DFT results

* Hf-Ta-Cr compound HfTa₃Cr₄ [P4/mmm]: PBEsol+DMFT maximum dynamically screened moment of a d shell in the paramagnetic state 0.500 μ_B, largest instantaneous d-shell magnetic moment 1.992 μ_B, quasiparticle mass enhancement 1.384
* lutetium indium gallium nitride Lu₄InGaN₂ [P6̄m2]: GGA-PBEsol C33 198.5 GPa, C44 65.55 GPa, ν_VRH 0.238, longitudinal wave speed cL in a polycrystal 4.307 km/s, vt (polycrystal) 2.527 km/s, Debye temperature derived from elastic moduli 317.1 K
* Ni2In-type Mn₂Sn, alternating spin-up and spin-down (112̄0) planes: GGA-PBEsol density ρ 8.424 g/cm3, mean nearest-neighbour distance 2.581 Å
* Zr4S5Se2Te [P3m1], at 6 GPa: GFN1-xTB (tight binding) (remark: doubtful: it relaxed to a cell whose proportions differ from the given one's by over 8%) mean atomic volume 20.3 Å³ per atom
* cesium potassium arsenide CsK₅As₂ [P3m1]: HSE06 (remark: doubtful: it includes the strain energy of another functional's geometry) E_f -0.35 eV atom⁻¹
* Fe₃As₂O₈ [P1̄], +2% (001) biaxial strain, out-of-plane dimension fixed: PBEsol+DMFT maximum dynamically screened moment of a d shell in the paramagnetic state 3.878 μ_B, largest instantaneous d-shell magnetic moment 3.895 μ_B
* AlSbSe [Cm]: SCAN0 calculated minimum vertical band gap 3.002 eV
* elemental iodine (I) [I4/mmm], external pressure of 2 GPa: rev-vdW-DF2 density of states within about 0.2 eV of the Fermi energy 0.493 states/eV per atom, ⟨vF⟩ 12.38 10⁵ m/s
* Ti-Re-Fe compound TiReFe₄ [F4̄3m]: WC magnetic moment 1.06 Bohr magnetons per atom
* Sc-Cr-Ir compound Sc₂CrIr₉ [P4/mmm]: GGA-PBEsol mean atomic volume 14.3 Å³ per atom
* Co-Ag-Au-In compound CoAg₂AuIn₂ [P3m1]: GGA-PBEsol mean atomic volume 17.0 Å³ per atom
* Ta-Ni-Pt compound Ta₆NiPt [Pm3̄]: r2SCAN+rVV10 E_f -0.27 eV atom⁻¹
* yttrium aluminum telluride Y₃AlTe₆ [R3̄]: MACE-MPA-0 (machine-learned potential) mean atomic volume 33.3 Å³ per atom
* C4H6N4O3Te2 [P-1]: r2SCAN+D3(BJ) E_f -0.11 eV atom⁻¹
* iridium(IV) oxide (IrO₂) [P4₂/mnm]: r²SCAN mean atomic volume 10.6 Å³ per atom [measured: volume 10.68 Å³/atom (diffraction)]
* RhCo3 [P-6m2]: CHGNet 0.3.0 (machine-learned potential) mean atomic volume 12.0 Å³ per atom